{"formula": "rock-salt germanium(II) sulfide", "sg": "Fm-3m, #225", "xc": "rev-vdW-DF2", "theoretical electronic band gap [eV]": 0.00, "lab value": "GeS (orthorhombic layered, Pnma): band gap 1.69 eV (80 K, optical absorption)"}
{"formula": "CaCd3O4", "sg": "Cmmm, #65", "case": "under biaxial strain of +0.5% in the (001) plane", "xc": "DFT-PBEsol", "theoretical minimum vertical band gap [eV]": 0.166}
{"formula": "TiVCu", "sg": "Cmmm", "xc": "DFT (r2SCAN)", "softest optical mode frequency at q = 0 (negative if unstable) [cm^-1]": 101.5}
{"formula": "ZnCdNa2F6", "sg": "Fm-3m, #225", "xc": "MN12-SX", "theoretical electronic band gap [eV]": 4.57}
{"formula": "Nb2CaLi2O7", "sg": "I4/mmm, #139", "xc": "WC", "V/N [Å³/atom]": 11.6}
{"formula": "C12H24N2S2", "sg": "P-1, #2", "case": "under an applied pressure of 4.5 GPa", "xc": "HSE06+D3(BJ)", "theoretical electronic band gap [eV]": 2.77}
{"formula": "Al6NiIrCo4", "sg": "P4mm, #99", "xc": "SevenNet-l3i5 (machine-learned potential)", "isotropic shear modulus μ (Hill approximation) [GPa]": 74.19, "Young's modulus (Voigt–Reuss–Hill average) [GPa]": 194.4, "single-crystal elastic constant C11 [GPa]": 229.9, "single-crystal elastic constant C12 [GPa]": 130.6, "single-crystal elastic constant C13 [GPa]": 142.9, "single-crystal elastic constant C33 [GPa]": 246.3}
{"formula": "BeTe", "sg": "F-43m", "xc": "DFT (LDA)", "theoretical minimum vertical band gap [eV]": 3.561, "lab value": "smallest direct gap 4.1 eV (298 K)"}
{"formula": "ScAgMgSe3", "sg": "Cm, #8", "xc": "mBEEF", "V/N [Å³/atom]": 27.7}
{"formula": "SnGeO4", "sg": "I-4", "xc": "DFT (r2SCAN)", "theoretical electronic band gap [eV]": 3.43}
{"formula": "TiSSe4O12", "sg": "P-1", "xc": "DFT (r2SCAN)", "density ρ [g/cm^3]": 3.924, "average nearest-neighbor distance ⟨d_NN⟩ [angstrom]": 1.740, "cell length a [angstrom]": 4.756, "b [angstrom]": 6.576, "cell length c [angstrom]": 8.340, "mean distance d_avg of the 6 nearest atoms from the S site [angstrom]": 1.945}
{"formula": "Zn4S2SeTe", "sg": "Aem2", "xc": "DFT-PBEsol", "remark": "doubtful: it relaxed to a cell whose proportions differ from the given one's by over 8%", "relative energy E_rel (reference: I-42m ordering) [meV/atom]": -8.145}
{"formula": "CdBaAsF", "sg": "P4/nmm, #129", "case": "uniaxial [001] strain of +1.5%", "xc": "DFT (r2SCAN)", "hole conductivity effective mass (directional harmonic mean) [m_0]": 0.423}
{"formula": "PdK2", "sg": "P6/mmm, #191", "xc": "rMS-RPBEl", "E_f [eV atom⁻¹]": 0.38}
{"formula": "H2Cd2O3", "sg": "P-3m1, #164", "xc": "DSH", "theoretical minimum vertical band gap [eV]": 2.866}
{"formula": "VCo6Ge", "sg": "P4/mmm", "case": "-1% biaxial strain in the (001) plane", "xc": "PET-OMat-S (machine-learned potential)", "E_strain [meV/atom]": 1.429, "half-trace of the in-plane stress tensor (compression negative) [GPa]": -2.063}